Within DFT (PBEsol), a (100) slab of AuKBr3 (roughly 11 angstroms thick, using the ordered phase's crystallographic axes) is found to have an E_vac − E_CBM of 4.98 eV.

monoclinic CuAg2FeO4 (P2/m, no. 10) was studied in DFT (PBEsol) (remark: doubtful: the moment doesn't fit the electron count, so bands are partly filled on this k-mesh), where its average DOS within approximately ±0.4 eV of the Fermi level equals 0.480 states/eV per atom, its spin polarization near the Fermi level equals -44.47 % and its largest local magnetic moment (spin contribution) equals 1.417 Bohr magnetons.

Sc5SeS5 (P-1) was studied in DFT (r2SCAN), where its cell length a equals 5.249 angstrom, its b equals 6.403 angstrom, its c equals 7.417 angstrom, its density ρ equals 3.568 g/cc, its mean distance to the closest neighbouring atom equals 2.574 angstrom and its min. internuclear distance equals 2.531 angstrom.

Within DFT (r2SCAN), tetragonal SnSi5C6 (P-4m2, no. 115) is found to have a cell length a of 3.154 angstrom and a c of 13.47 angstrom.

the (111) L12 Rh3Ti surface (6.6 Å thick film) was studied in DFT (r2SCAN), where its average DOS within approximately ±0.2 eV of the Fermi level equals 1.143 states/eV per atom.

the (11-20) hexagonal IrV2C surface (P63/mmc, no. 194) (4.2 Å thick film) was studied in hybrid DFT (HSE06), where its work function equals 4.02 eV.

Within hybrid DFT (HSE06), La substituting for Y in M-YTaO4 (C2/c) (25% La) is found to have a cell length a of 7.037 angstrom, a b of 11.08 angstrom, a c of 5.076 angstrom, an average distance from the dopant site to its 8 nearest neighbors of 2.459 angstrom and a relative variation of the volume per atom of 3.146 %.

Within DFT (r2SCAN), a (101) film of BaSr2In3 (about 8 Å thick ({310} on the underlying cubic axes), with Al for the outermost In) (remark: doubtful) is found to have a work function of 2.92 eV.

Within DFT (PBEsol), the point defect Cd_{Al} (site 1 of 2) in tetragonal Al4Cu15Ag (P4/mmm, no. 123) (x_Cd = 25%) is found to have an average DOS within approximately ±0.4 eV of the Fermi level of 0.318 states/eV per atom.

Within r2SCAN+SOC, the point defect Zn_{Cu} in orthorhombic SnCu2MgSe4 (Pmn21, no. 31) (1 out of 8) (remark: doubtful: it includes the strain energy of another functional's geometry) is found to have an energy of substitution of -0.15 eV.

Fe substituting for In (site 3 of 3) in In6NPAs4 (C2) (1 in 24) was studied in PET-OMat-S (machine-learned potential), where its energy of substitution equals 1.20 eV.

tetragonal Zn2Ni3W (P4/mmm, no. 123) was studied in DFT (PBEsol) (remark: without LO-TO splitting), where its highest Γ-point phonon frequency equals 262 1/cm.

the (11-20) rhombohedral ordered Hg0.4Zn0.6Se0.6Te0.4 surface (R3m, no. 160) (4.2 Å thick film) was studied in r2SCAN+rVV10 (remark: doubtful: it includes the strain energy of another functional's geometry), where its surface energy γ equals 0.28 J/m².

The neutral point defect v_{Te} (site 6 of 6) in monoclinic ordered Cd0.25Zn0.75S0.25Te0.75 (Pm, no. 6) (vs. pure elements, 32 atoms/cell) was studied in hybrid DFT (HSE06) (remark: doubtful: it includes the strain energy of another functional's geometry), where its E_f equals 3.41 eV.

Within DFT (r2SCAN), cubic NiSc2 (Fd-3m, no. 227) is found to have a calculated electronic gap between occupied and empty levels of 0.000 eV.

The point defect Pd_{Pb} (6-fold site) in minium (Pb3O4) (1 out of 12) was studied in DFT (PBEsol) (remark: doubtful: two programs disagree under PBEsol), where its energy of substitution equals 1.45 eV.

the (110) tetragonal IrNb4Ti4 surface (I4/mmm, no. 139) (13.6 Å thick film) was studied in SevenNet-l3i5 (machine-learned potential), where its surface energy γ equals 1.69 J/m².

Within hybrid DFT (HSE06), the (001) orthorhombic Gd2S3 surface (Pnma, no. 62) (7.5 Å thick film) is found to have a largest local magnetic moment (spin contribution) of 7.008 Bohr magnetons.

The point defect Ga_{Hg} in rhombohedral HgNiF6 (R-3, no. 148) (1 out of 4) was studied in rMGGAC, where its net spin magnetic moment per cell equals 1 Bohr magnetons and its largest local magnetic moment (spin contribution) equals 0.459 Bohr magnetons.

Within DFT (PBEsol), the (10-10) surface of Ge5Si (P-62m) (11.9 Å film, hydrogen-capped) is found to have an E_vac − E_CBM of 3.57 eV.

trigonal Mo2InRbO8 (P-3m1, no. 164) was studied in DFT (r2SCAN), where its cell length a equals 5.855 angstrom and its c equals 7.597 angstrom. Experiment gives it a = 5.817, c = 7.623 Å (diffraction).

The point defect Li_{Pd} (4-fold site) in tetragonal Ga2Pd7Sc (I4/mmm, no. 139) (x_Li = 14.3%) was studied in DFT (PBEsol), where its average DOS within approximately ±0.4 eV of the Fermi level equals 0.332 states/eV per atom.

Within DFT (r2SCAN), a (11-20) film of La2SbSe (about 9 Å thick ({110} on the underlying cubic axes)) is found to have a calculated energy band gap of 0.00 eV.

Within hybrid DFT (HSE06), the (100) tetragonal TaZrScO6 surface (P42nm, no. 102) (7.2 Å thick film) is found to have an E_vac − E_CBM of 3.64 eV.

Within r2SCAN+rVV10, the point defect Co_{Au} in tetragonal Au2Nb3 (I4/mmm, no. 139) (x_Co = 25%) is found to have an average DOS within approximately ±0.4 eV of the Fermi level of 0.832 states/eV per atom.

monoclinic Sr6Te2SeI6 (C2/m, no. 12) was studied in r2SCAN+D3(BJ), where its formation energy from the elements equals -2.18 eV/atom.

Within PET-OMat-S (machine-learned potential), the neutral point defect v_{N} (next to 3 Nb and 3 Y) in orthorhombic NbYN2 (Pnma, no. 62) (vs. pure elements, 32 atoms/cell) is found to have an E_f of 2.96 eV.

P substituting for N in Ti3FeN (Cmcm) (1 in 6) was studied in SevenNet-0 (machine-learned potential), where its energy of substitution equals 2.77 eV.

The neutral point defect v_{Zr} in cubic ZrSc3O (Pm-3m, no. 221) (vs. pure elements, 40 atoms/cell) was studied in vdW-DF3-opt2 (remark: doubtful: it includes the strain energy of another functional's geometry), where its E_f equals 1.00 eV.

Within DFT (PBEsol), Se substituting for S (site 1 of 3) in In2S3 (I41/amd) (1 in 24) is found to have an energy of substitution of 0.30 eV.

Within r2SCAN+SOC, the (10-10) hexagonal ZnZr6Sb2 surface (P-62m, no. 189) (6.6 Å thick film) is found to have a work function of 3.68 eV.

Within DFT (PBEsol), the point defect Ga_{Zn} in trigonal ZnPdY (P31m, no. 157) (1 out of 9) is found to have an average DOS within approximately ±0.4 eV of the Fermi level of 0.643 states/eV per atom.